First-principles data

Y6CN2 in C2/m by r²SCAN+rVV10 => γ (most stable face and termination) 1.08 J/m², work function of the most stable termination of the lowest-energy surface 3.74 eV
rhombohedral CdAlSbSe in R3m by a fit to the RPA's screening (on r²SCAN's bands) => screening wavenumber 1.15 Å⁻¹
hexagonal Zr5InBi3 in P6_3/mcm by r²SCAN => ρ 9.56 g/cm^3, energy relative to the most stable decomposition products -18 meV/atom, cohesion energy 4.67 eV atom⁻¹, density of states at the Fermi level 0.41 per eV per atom
orthorhombic K2PdS2 in Immm, V_Pd⁰ defect, Pd-rich by r²SCAN+rVV10 => energy of formation 2.65 eV
monoclinic Ca2Zr3O8 in C2/m by r²SCAN => hole polaron level above the VBM 2.16 eV, self-trapping energy for holes 0.78 eV, depth of the small hole polaron state localised on oxygen 2.16 eV
monoclinic CaAl2O4 in P2_1, compare: structure by RPBE => RPBE equilibrium volume 13.68 A^3/atom, formation energy computed using the RPBE functional -2.876 eV atom⁻¹; vs lab value: CaAl2O4 (P21/c): volume = 12.76 Å³/atom (diffraction), formation enthalpy = -2326.3 kJ/mol, or -3.4444 eV/atom (298.15 K)
tetragonal Co4Ga3Ge(001) slab in P4/mmm by r²SCAN => γ_surf 1.44 J/m²
Sr4Te3 in R-3m, (01-18) surface by vdW-DF3-opt2 => γ_surf 0.40 J/m²
Sc3RhO6 in R-3 by HSE06 => calculated direct gap E_g^dir 3.89 eV, calculated band gap with SOC 3.88 eV, ρ 4.80 g/cm^3, energy relative to the most stable decomposition products -13 meV/atom
SrCaNi in P21/m, (001) surface by RPBE => RPBE adsorption energy of CO -0.62 eV
ZnMn3Te4 in P-43m, (221) surface by r²SCAN+rVV10 (remark: may be polar) => γ_surf 0.60 J/m²
Bi3NbO7 in C2221 by DD-RSH-CAM with spin-orbit coupling => calculated band-gap energy 3.31 eV
monoclinic Hf4GeSb7 in Pm by r²SCAN => net magnetic moment μ 0.00 μB per atom
tetragonal CaMo2O4 in I-4m2 by HSE06 => calculated direct gap E_g^dir 2.27 eV, ρ 5.83 g/cm^3, energy relative to the most stable decomposition products 131 meV/atom
cubic Mo24IrSi7 in Im-3 by r²SCAN => net magnetic moment μ 0.00 μB per atom
Cd3ZnSe4 in P-43m by r²SCAN => shear modulus 18 GPa, Young's modulus (Y) 48 GPa